{"compound": "rhombohedral lead mercury sulfide (PbHgS2)", "space_group": "No. 166", "system": "at p = 2 GPa", "method": "DFT-r2SCAN", "volume per atom [A^3/atom]": 23}
{"compound": "alpha-cristobalite SiO2", "space_group": "No. 92", "method": "DFT-PBE", "volume per atom [A^3/atom]": 15, "experiment": "volume 14.27 Å³/atom (296 K, diffraction)"}
{"compound": "orthorhombic tin silicide (Sn2Si3)", "space_group": "No. 44", "system": "biaxially strained by +1% in the (100) plane", "method": "MACE-MPA-0 (machine-learned potential)", "volume per atom [A^3/atom]": 26}
{"compound": "SnGe2S3", "space_group": "C2/m", "method": "DFT-PBE", "volume per atom [A^3/atom]": 22}
{"compound": "hexagonal Ga4N3P", "space_group": "No. 187", "method": "PBE+D3(BJ)", "volume per atom [A^3/atom]": 15}
{"compound": "orthorhombic PtNi2GaAl2 intermetallic", "space_group": "No. 65", "method": "PET-OMat-S (machine-learned potential)", "volume per atom [A^3/atom]": 13}
{"compound": "tetragonal Ti2CN", "space_group": "No. 123", "system": "biaxially strained by +1% in the (100) plane", "method": "DFT-PBE", "volume per atom [A^3/atom]": 10}
{"compound": "γ-TiH", "space_group": "No. 131", "system": "biaxially strained by +1.5% in the (001) plane", "method": "DFT-PBE", "volume per atom [A^3/atom]": 10}